Calculated properties

Formula, Space group, System, Functional, Mean atomic volume [A^3/atom], experiment
ordered Si0.5Sn0.5, "P-6m2, No. 187", "biaxial ε∥ = -2.4%, (0001) plane", DFT-PBEsol, 25.9, -
CaGaSiH, "P3m1, No. 156", -, DFT-r2SCAN, 17.1, volume = 17.26 Å³/atom (diffraction)
NiCu2In, "F-43m, No. 216", -, DFT-PBEsol, 13.2, -
ordered Sc0.5In0.5N, "R-3m, No. 166", -, WC, 12.0, -
zinc-blende InP, -, 2 GPa, PET-OMAD-S (machine-learned potential), 24.7, InP (F-43m) at ambient pressure: volume = 25.27 Å³/atom (diffraction)
LaSn2Pb, "P4/mmm, No. 123", -, DFT-PBEsol, 27.4, -
Au5Sn, "R32, No. 155", -, r2SCAN+D3(BJ)-ATM+SOC, 18.0, volume = 17.88 Å³/atom (diffraction)
InGaN2, P-4m2, -, DFT-PBE, 14.0, -